r²SCAN predicts that TaGeSi (P3$_2$12) has a B$_0$ of 179 GPa.
r²SCAN predicts that WC-type NbN has a B$_0$ of 332 GPa. Measurements on NbN (hexagonal epsilon-NbN, P63/mmc) find a bulk modulus of 373.3 GPa (ceramic, 300 K, ultrasonic interferometry).